Simulation summary

monoclinic Ba₄ClF₇ in Pm by HSE06 => computed E_gap 7.48 eV
Ag2ZnPbS4 in I-4 by HSE06 => computed E_gap 0.84 eV
orthorhombic Sn₂Cs₂Br₅I in Amm2 by DD-r2SCANH => computed E_gap 1.82 eV [expt.: Sn2Cs2Br5I (alloy, Pm-3m): band gap = 1.71 eV (diffuse reflectance)]
trigonal GaAl₂Co₃ in P-3m1 by HSE06 => computed E_gap 0.00 eV
tetragonal NbTl₂CsTe₄ in I-42m by PBEsol+DMFT => computed E_gap 1.52 eV
tetragonal In₃Cu₃SiSe₈ in P-4 by PBEsol => computed E_gap 0.29 eV
trigonal Ga₃InPSb₃ in P3m1, -3% uniaxial strain along [1-100], other dimensions held by PBEsol => computed E_gap 0.00 eV
Lu2WMo in P4mm by HSE06 => computed E_gap 0.00 eV
orthorhombic CaKBr₃ in Cmcm by HSE06 => computed E_gap 5.62 eV
cubic Co₂LiGe in Fm-3m by LDA => computed E_gap 0.00 eV
trigonal Cd₂Mg₂SSe₃ in P3m1, -1% biaxial strain in the (11-20) plane by HSE06 => computed E_gap 2.29 eV
rhombohedral RhLiNa₂Cl₆ in R3 by DD-r2SCANH => computed E_gap 5.57 eV
TaAu3 in P-6m2 by HSE12s => computed E_gap 0.00 eV
monoclinic ordered Sc₂Se₂.₅S₀.₅ in Pm by AM05 => computed E_gap 0.99 eV
orthorhombic WYN₃ in Cmcm by PBEsol => computed E_gap 1.08 eV
triclinic ZnMg₃Cd₂Te₆ in P1 by vdW-DF-cx => computed E_gap 1.60 eV
Sc4Au3 in R-3m by PBEsol => computed E_gap 0.00 eV
orthorhombic CuIrHf in Cmcm, -1.5% biaxial strain in the (010) plane by HSE06 => computed E_gap 0.00 eV
monoclinic HgCu₂GeS₂Te₂ in C2, -2% biaxial strain in the (010) plane by HSE06 => computed E_gap 0.69 eV
orthorhombic Ni₂W in Cmcm by r²SCAN => computed E_gap 0.00 eV
PdNiTe4 in P2/m, +4.5% shear strain between [001] and [010] by LDA => computed E_gap 0.00 eV
wurtzite BP by SOGGA11-X => computed E_gap 3.44 eV [expt.: BP (adamantine, F-43m): band gap = 2.0 eV (300 K)]
trigonal Sn₅Ge₄Si₃ in P3m1 by r²SCAN => computed E_gap 0.00 eV
hexagonal Gd2O2S in P-3m1 by PBEsol => computed E_gap 1.98 eV [expt.: optical gap = 4.6 eV (roughly, at an unstated temperature)]
tetragonal TiMgK₂Te₄ in I-42m by HSE06 => computed E_gap 2.02 eV
tetragonal AgWTaTi in P4mm by N12-SX => computed E_gap 0.00 eV
orthorhombic GaBPSb in I2₁2₁2₁ by HSE06 => computed E_gap 0.72 eV
ZnBiS2I in C2/m by r²SCAN => computed E_gap 2.11 eV
Sc2InAl3N6 in P-3m1 by r²SCAN => computed E_gap 1.62 eV
tetragonal AuCl in I4₁/amd by HSE06@PBE => computed E_gap 2.36 eV
monoclinic SnVS₂Se₂ in Pm, at 6 GPa by r²SCAN => computed E_gap 0.00 eV
Ruddlesden-Popper SnBa₂O₄ in I4/mmm, +3% shear strain between [001] and [100] by HSE06 => computed E_gap 4.45 eV